First-principles data

CuPt3CrS5 (space group P-1)
functional: r2SCAN+rVV10
mean atomic volume: 17.6 Å3/atom

alpha-NaFeO2-type SrHfN2 (space group R-3m)
functional: DFT (r2SCAN)
mean atomic volume: 14.2 Å3/atom

AlInSrO₄ (space group Pnma)
functional: r2SCAN+rVV10
mean atomic volume: 14.4 Å3/atom

ZrScYO₅ (space group P-1)
functional: DFT (r2SCAN)
mean atomic volume: 12.6 Å3/atom

CaAlSn5 (space group Cmc21)
functional: DFT (r2SCAN)
mean atomic volume: 29.7 Å3/atom

ZnGeC (space group P-1)
functional: DFT (r2SCAN)
mean atomic volume: 16.4 Å3/atom

IrMn₆Ge (space group Fm-3m)
functional: DFT (r2SCAN)
mean atomic volume: 14.2 Å3/atom

NiPd4Au6 (space group C2/m)
functional: OFR2
mean atomic volume: 15.6 Å3/atom

InZn₇Mn₂MgLiK₃P₉ (space group Cm)
functional: DFT (r2SCAN)
mean atomic volume: 20.8 Å3/atom

Sc₂SrO₄ (space group P2₁/m)
functional: DFT (r2SCAN)
mean atomic volume: 14.4 Å3/atom

CrTeAt (space group I4₁md)
functional: r2SCAN+rVV10
mean atomic volume: 30.7 Å3/atom

MgTe (space group P6422)
functional: r2SCAN+rVV10
mean atomic volume: 29.7 Å3/atom
expt.: MgTe (P63mc): volume = 33.00 Å³/atom (diffraction)

NiCuLa₂O₅ (space group C2/c)
functional: r2SCAN+U
mean atomic volume: 13.0 Å3/atom

Ti₂AlN₃ (space group P3m1)
functional: DFT (r2SCAN)
mean atomic volume: 9.8 Å3/atom

In₂MgSrO₅ (space group P-6m2)
functional: DFT (r2SCAN)
mean atomic volume: 13.0 Å3/atom

V₃MnO₆ (space group P1)
functional: r2SCAN+U
mean atomic volume: 10.3 Å3/atom

KFe3 (space group R-3m)
functional: DFT (r2SCAN)
mean atomic volume: 24.5 Å3/atom

Mn₂MgCa₂O₂N₂ (space group I4/mmm)
functional: DFT (r2SCAN)
mean atomic volume: 12.6 Å3/atom

CdAuCuO (space group P4/nmm)
functional: DFT (r2SCAN)
mean atomic volume: 13.9 Å3/atom

HfSnMoTe6 (space group P3)
functional: r2SCAN+rVV10
mean atomic volume: 30.2 Å3/atom

NbAlPtO₆ (space group P2₁)
functional: DFT (r2SCAN)
mean atomic volume: 10.5 Å3/atom

Hf6V2Ge (space group P-3m1)
functional: DFT (r2SCAN)
mean atomic volume: 20.4 Å3/atom

TiGa₂ZnO₆ (space group Imm2)
functional: DFT (r2SCAN)
mean atomic volume: 10.8 Å3/atom

Cu₂LaBaO₄ (space group Pmma)
functional: hybrid DFT (HSE06)
mean atomic volume: 15.2 Å3/atom